compound & symmetry & case & functional & bulk modulus B [GPa] & experiment \\
\hline
AgAuSn intermetallic & I4/mmm & - & PBE & 81 & - \\
CoCuAl2 intermetallic & Fm-3m & - & PBE & 149 & - \\
hafnium zirconium titanium nitride HfZr2TiN4 & I-4m2 & - & PBEsol & 276 & - \\
3R-WSe2 & - & - & rev-vdW-DF2 & 50 & WSe2 (P63/mmc): bulk modulus = 72 GPa \\
magnesium zinc oxide MgZnO2 & P-4m2 & (100) biaxial strain, ε = +0.8% & PBEsol & 128 & - \\
rock-salt NaBr & Fm-3m & - & PBEsol & 22 & bulk modulus = 19.9 GPa (rocksalt, 293 K) \\
zinc mercury telluride Zn3HgTe4 & P-43m & - & PBEsol & 49 & - \\
IrPt intermetallic & P4/mmm & - & PBE & 298 & Ir0.5Pt0.5 (fcc solid solution, Fm-3m): bulk modulus = 321 GPa (300 K, synchrotron XRD in diamond anvil cell) \\
fcc La & Fm-3m & - & r2SCAN & 22 & bulk modulus = 23.1 GPa (fcc) \\
face-centered cubic Pt & - & at 2.5 GPa & PET-OMAD-S (machine-learned potential) & 279 & Pt (Fm-3m) at ambient pressure: bulk modulus = 277 GPa (298 K) \\
TiNbCu2 intermetallic & Pmmm & - & PBEsol & 160 & - \\
wurtzite ZnO & P63mc & - & PBEsol & 147 & bulk modulus = 141.4 GPa \\
tantalum niobium nitride TaNbN2 & P-3m1 & - & PET-MAD-S 1.6 (machine-learned potential) & 261 & - \\
NbRh3 intermetallic & Pm-3m & - & PBEsol & 284 & - \\
TiHfCAs & P4/mmm & - & SevenNet-0 (machine-learned potential) & 192 & - \\
AlB2-type VB2 & - & - & PBEsol & 300 & bulk modulus = 322 GPa \\